DFT results

## ordered HfS0.5Se1.5 (space group P-1, #2)
HSE06 results
theoretical minimum vertical band gap: 1.191 eV
experiment: HfS0.5Se1.5 (alloy, P-3m1): band gap 1.35 eV (300 K, optical absorption edge)

## B2NAs (space group Pmn2_1, #31)
HSE06 results
theoretical minimum vertical band gap: 0.835 eV

## CdLiRbO2 (space group C2/m, #12), (001) plane strained biaxially by +3%
HSE06 results
theoretical minimum vertical band gap: 2.588 eV

## ordered Al0.5In0.5P0.25As0.25Sb0.5 (space group Cm, #8), uniaxial [100] strain of -1%
HISS results
theoretical minimum vertical band gap: 0.822 eV
E_strain: 0.956 meV per atom
axial stress under uniaxial loading (tensile positive): -1.111 GPa

## ordered Mg0.5Zn0.5Se (space group R3m, #160)
LDA results
theoretical minimum vertical band gap: 1.431 eV

## TiAg2BeS4 (space group I-42m, #121), -3% strain along [100], no Poisson relaxation
HSE06 results
theoretical minimum vertical band gap: 2.246 eV
E_strain: 5.099 meV per atom
axial stress under uniaxial loading (tensile positive): -2.700 GPa

## AlSc2F9 (space group P-3m1, #164)
HSE06 results
theoretical minimum vertical band gap: 8.981 eV

## dehydroxylated pyrophyllite (Al2Si4O11) (space group P-1, #2)
PBEsol+D3(BJ) results
theoretical minimum vertical band gap: 4.341 eV

## CBrN (space group Pmmn, #59)
r2SCAN+D3(BJ) results
theoretical minimum vertical band gap: 5.476 eV

## InZn3AgS5 (space group P1, #1), at 2 GPa
DSH results
theoretical minimum vertical band gap: 3.068 eV

## Bi4O7 (space group P-1, #2), (001) plane strained biaxially by -1%
GW (G0W0 from r2SCAN) results
theoretical minimum vertical band gap: 2.525 eV
experiment: unstrained Bi4O7 (P-1): band gap 1.89 eV (optical gap quoted from earlier work)

## silicon monophosphide (space group R-3m, #166), at 1.5 GPa
revPBE0 results
theoretical minimum vertical band gap: 3.319 eV
experiment: SiP (Cmc21) at ambient pressure: band gap 1.71 eV

## MgH4O2Br2 (space group C2/m), on the lattice of MgH4O2I2
DD-r2SCANH results
theoretical minimum vertical band gap: 7.578 eV

## wurtzite zinc monoselenide
TPSS results
theoretical minimum vertical band gap: 1.490 eV
experiment: band gap 2.8 eV (wurtzite)

## Sn3HfS7Se (space group R3m, #160)
HSE12 results
theoretical minimum vertical band gap: 1.849 eV

## Sn3SSe5 (space group R3, #146)
evGW0@r2SCAN results
theoretical minimum vertical band gap: 1.721 eV
experiment: Sn3SSe5 (alloy, P-3m1): optical gap 1.41 eV (300 K, piezoreflectance)